La<sub>2</sub>SbSe [Fd-3m], biaxial ε<sub>∥</sub> = +2.4%, (001) plane
functional: OFR2
remark: doubtful: differences from other cells or methods may come from unequal k-meshes, smearings or other settings
average DOS within approximately ±0.4 eV of the Fermi level: 0.518 states/eV per atom

Ti7Mn2 [C2/m]
functional: r2SCAN
minimum first-shell coordination distance d<sub>min</sub> of Ti: 2.471 angstrom
longest Ti bond length in the first coordination shell: 3.040 angstrom

C<sub>6</sub>H<sub>6</sub>Cl<sub>2</sub>N<sub>2</sub>O [P-1]
functional: DD-RSH-CAM
theoretical energy band gap: 5.9 eV

Sc<sub>2</sub>OsPd [P4/mmm], lattice fixed to that of Sc<sub>2</sub>OsNi
functional: LDA
remark: doubtful
Fermi-surface average of v<sub>F</sub>: 5.633 10⁵ m/s

CoPt<sub>3</sub> [Pm-3m], +0.75% strain applied along the [110] axis
functional: PBEsol
maximum spin magnetic moment on a single atom: 1.910 μ_B
applied uniaxial stress (σ > 0 for tension): 2.178 GPa
experimental value: unstrained CoPt3 (L1_2 ordered, Pm-3m): ordered moment = 1.64 μB (for Co, bulk, chemically ordered, polarized neutron scattering)

C3H3IN2O3 [P21/m], at 4.5 GPa
functional: r²SCAN+D3(BJ)
remark: without LO-TO splitting
highest phonon wavenumber at q = 0 (without LO–TO splitting): 3240 1/cm

HfCo<sub>2</sub>P<sub>2</sub> [I4/mmm]
functional: r2SCAN
E<sub>f</sub>: -0.8 eV/atom

Cd<sub>3</sub>Hg<sub>3</sub>Se<sub>5</sub>Te [P3m1]
functional: SG4
elastic tensor component C<sub>44</sub>: 12.01 GPa
Poisson's ratio (Voigt–Reuss–Hill average): 0.372
polycrystalline longitudinal sound velocity: 3.136 km s⁻¹
shear sound speed (polycrystalline): 1.417 km s⁻¹
elastic-constant Debye temperature T<sub>D</sub>: 153.8 K

HgTe [F-43m], -2% biaxial strain in the (110) plane
functional: LDA
strain energy per atom: 6.082 meV/atom
average in-plane stress (tensile positive): -1.447 GPa

CS<sub>2</sub> (carbon disulfide) [Cmce], P = 2 GPa
functional: HSE06+D3
theoretical direct gap E<sub>g</sub>,dir: 3.609 eV

C10H8 [P21/c], at 0.5 GPa
functional: MACE-MPA-0+D3(BJ) (machine-learned potential)
remark: doubtful: it relaxed to a cell whose proportions differ from the given one's by over 8%
volume per atom: 9 Å³/atom
experimental value: C10H8 (P21/c) at ambient pressure: volume = 10.22 Å³/atom (173 K, diffraction)

WMnPd4 [P4/mmm]
functional: WC
remark: not the ground state
net magnetization: 0.7 μB/atom

Zn<sub>2</sub>Pb<sub>5</sub>S<sub>5</sub>Se<sub>2</sub> [Cm]
functional: PBEsol
harmonic mean of the directional hole effective masses: 0.561 m₀

Li<sub>2</sub>MgI<sub>4</sub> [Imma]
functional: HSE06
relative energy vs. Cmmm ordering: 57.12 meV/atom

Mn2IrRu2PtAl2 [P-4m2]
functional: SevenNet-0 (machine-learned potential)
polycrystalline shear modulus in the Voigt-Reuss-Hill approximation: 41.62 GPa
Hill-averaged Young's modulus: 117.6 GPa
elastic tensor component C<sub>11</sub>: 292.7 GPa
elastic tensor component C<sub>12</sub>: 174.0 GPa
elastic tensor component C<sub>13</sub>: 208.6 GPa
elastic tensor component C<sub>33</sub>: 263.0 GPa

Cs<sub>2</sub>PdTeO<sub>6</sub> [P-3m1]
functional: revTPSS
m<sub>e</sub>*: 4.53 m₀